DFT results

crystal, symmetry, system, experiment, theory, remark, result
In3Ga2Al2P7, I-4m2, -, -, GFN1-xTB (tight binding), -, atomic volume 23.6 A^3/atom
tetragonal In₆Rh, P4/mmm, -, -, r²SCAN, -, theoretical density 7.867 g/cm3; mean nearest-neighbour (NN) spacing 2.899 Å; lattice parameter a 4.586 Å; unit cell dimension c 7.945 Å; average distance from the Rh site to its 8 nearest neighbors 2.761 Å
tetragonal RuZr₄, I4/m, -, -, optPBE-vdW, -, D(E) averaged from about 0.2 eV below to about 0.2 eV above EF 1.139 states/eV per atom
orthorhombic Pt₅Ta, Cmmm, -, -, rVV10, -, D(E) averaged from about 0.2 eV below to about 0.2 eV above EF 0.756 states/eV per atom
rhombohedral Ag₂PdLa, R3m, constrained to the LaPdCu₂ lattice, -, AM05, -, D(E) averaged from about 0.2 eV below to about 0.2 eV above EF 0.450 states/eV per atom; average vF 5.237 10⁵ m/s
trigonal Sn₃Zr₂S₄Se₆, P3m1, -, -, r2SCAN+D3(BJ), -, theoretical density 5.103 g/cm3; mean nearest-neighbour (NN) spacing 2.643 Å; lattice parameter a 3.753 Å; unit cell dimension c 30.43 Å; average distance from the Zr site to its 6 nearest neighbors 2.632 Å
trigonal ordered Zr₁.₅Ti₀.₅VC₃, P3m1, constrained to the Ta₃TiV₂C₆ lattice, -, GGA-PBEsol, -, theoretical band gap 0.00 eV
hexagonal Ag₅Sc, P-62m, -, -, HSE, -, theoretical band gap 0.00 eV
tetragonal YSm₂Mg, P4mm, -, -, SevenNet-l3i5 (machine-learned potential), -, formation enthalpy -0.05 eV atom⁻¹
trigonal ordered Mg₀.₅Hg₀.₅S, P3m1, "+2.25% [1-100] uniaxial strain, lateral dimensions fixed", -, r²SCAN, without LO-TO splitting, ω_max(Γ) 349 cm-1
monoclinic ordered Sn₀.₃₇₅Si₀.₁₂₅Ge₀.₅, Cm, pressure: 1 GPa, -, DFT-LDA, -, atomic volume 25.2 A^3/atom
tetragonal Ag₄Nb, I4/m, (001)-plane biaxial strain: -3%, -, PBEsol+DMFT, -, maximum long-time d-shell magnetic moment in the paramagnetic phase 0.669 μ_B; maximum equal-time d-shell moment 1.965 μ_B; quasiparticle mass renormalization 1.405
tetragonal PdPtFeTa, I-4m2, "biaxially strained by +2% in the (001) plane, cell otherwise fixed", -, PET-OMat-S (machine-learned potential), without LO-TO splitting, ω_max(Γ) 170 cm-1
triclinic NbSe₂IBr, P-1, -, -, PBEsol+DMFT, -, maximum long-time d-shell magnetic moment in the paramagnetic phase 0.000 μ_B; maximum equal-time d-shell moment 1.625 μ_B
tetragonal CdNa₂GeSe₄, I-42m, -, -, r²SCAN, -, εs 15.5
orthorhombic PtIrW₂, Cmmm, -, -, r²SCAN, -, electron-phonon coupling strength λ 0.598; mean free path of electrons at room temperature 7.384 nm
monoclinic ordered InSe₀.₂₅S₀.₇₅, Cm, (100)-plane biaxial strain: +1%, -, rVV10, -, energy relative to the unstrained structure 1.317 meV per atom; mean in-plane stress σ∥ (positive = tensile) 0.725 GPa
rhombohedral Ga₂Zn₂Ca₂Sr, R-3m, -, -, HSE, -, D(E) averaged from about 0.2 eV below to about 0.2 eV above EF 0.278 states/eV per atom
pyrite-type platinum diantimonide, -, (001)-plane biaxial strain: -1.5%, -, mBEEF, -, D(E) averaged from about 0.4 eV below to about 0.4 eV above EF 0.138 states/eV per atom; energy relative to the unstrained structure 9.198 meV per atom; mean in-plane stress σ∥ (positive = tensile) -4.591 GPa
trigonal HgCdBeTe₃, P3m1, -, -, GGA-PBEsol, doubtful, "mean phonon thermal conductivity κph at room temperature, excluding phonon-isotope scattering 1.884 W/(m K)"
monoclinic ordered Sn₀.₂₅Si₀.₃₇₅Ge₀.₃₇₅, Pm, -, -, r²SCAN, -, lattice parameter a 6.763 Å; unit cell dimension b 4.080 Å; unit cell dimension c 7.081 Å; theoretical density 4.586 g/cm3; mean nearest-neighbour (NN) spacing 2.447 Å; conventional unit-cell parameter β 90.01 °
trigonal BiInCsH, P3m1, -, -, HSE, -, theoretical band gap 0.43 eV
cubic FeLaSr₂O₆, Fm-3m, constrained to the Ba₂LaFeO₆ lattice, -, r2SCANh, -, net magnetization 0.30 μB per atom
LaRhZnGe2, I-4m2, -, -, r²SCAN, -, formation enthalpy -0.73 eV atom⁻¹
tetragonal Mo₄W₂TaTi, P4/mmm, -, -, r²SCAN, -, atomic volume 15.9 A^3/atom
tetragonal La₂AsO₂, I4/mmm, -, -, DFT-LDA, -, D(E) averaged from about 0.2 eV below to about 0.2 eV above EF 0.215 states/eV per atom
hexagonal ordered Ge₀.₂₅Si₀.₇₅, P-6m2, -, -, optPBE-vdW, -, theoretical lowest direct bandgap 0.734 eV
Sr2IrRuFe2Si4, C222, -, -, GGA-PBEsol, without LO-TO splitting, ω_max(Γ) 445 cm-1
BaHfN2, P4/nmm, -, -, TPSS, -, atomic volume 18.0 A^3/atom
cubic ordered Mg₀.₇₅Cd₀.₂₅S, P-43m, -2.25% uniaxial strain parallel to [001], -, GGA-PBEsol, -, energy relative to the unstrained structure 0.991 meV per atom; tension-positive uniaxial stress -0.563 GPa
copper, -, -2% uniaxial strain parallel to [001], unstrained Cu (Fm-3m): volume = 11.60 Å³/atom (diffraction), AM05, -, atomic volume 11.3 A^3/atom
orthorhombic RhAlMo₂, Pmm2, -, -, AM05, -, D(E) averaged from about 0.2 eV below to about 0.2 eV above EF 0.635 states/eV per atom; average vF 3.556 10⁵ m/s